AlB2-type terbium diboride was studied in r²SCAN+D3, where its volume equals 12.1 Å³/atom. When it is measured, the volume is 12.20 Å³/atom (diffraction).
spinel zinc cobaltite was studied in r²SCAN+U, where its highest phonon at Γ with LO-TO splitting equals 736 cm⁻¹.
Li2WO3(TeO3) [P21/c] was studied in r²SCANh, where its lattice constant a equals 5.379 Å, its lattice constant b equals 12.947 Å, its lattice constant c equals 8.483 Å and its cell angle β equals 124.82 degrees.
Within HSE06+D3, half-Heusler TiNiSn [F-43m] is found to have an energy of formation of -0.65 eV/atom.
tetragonal PbTiO3 [P4mm] was studied in HSEsol, where its computed band gap equals 2.92 eV.
Within r²SCAN-L, barium hexaboride (BaB6) [Pm-3m, no. 221] is found to have a lattice constant a of 4.262 Å. As measured, it has a = 4.28 Å (CaB6 type, X-ray diffraction).
Within r²SCAN0, FeCr2O4 [Fd-3m] is found to have an elastic constant C33 of 270 GPa, an elastic constant C44 of 97.1 GPa and an elastic constant C66 of 97.1 GPa. As measured, FeCr2O4 (Fd-3m) has a C44 of 116.7 GPa (chromite, single crystal, 298 K).
YAG (YAG) was studied in LAK, where its volume equals 11.0 Å³/atom. Measurements on it find a volume of 10.80 Å³/atom (293 K, diffraction).
cobalt titanate (CoTiO3) [R-3, no. 148] (cell and ions relaxed in r2SCAN+U) was studied in CAM-B3LYP, where its computed least direct gap equals 7.00 eV.
Within r²SCAN with independent particles and r²SCAN's gap, at long wavelengths, α-bismuth triborate (structure from r2SCAN relaxation) is found to have a refractive index of 1.86 and a birefringence of 0.127. In the lab, it shows a refractive index of 1.7806 (at 589 nm, least principal value).
Within PBE0, Li2SO4·H2O [P21, no. 4] is found to have an energy of formation of -1.72 eV/atom. As measured, it has a formation enthalpy of -1730 kJ/mol for Li2SO4(H2O) (monoclinic, 298 K).
Hg3AsS4Cl [P63mc, no. 186] was studied in rVV10, where its volume equals 25.1 Å³/atom.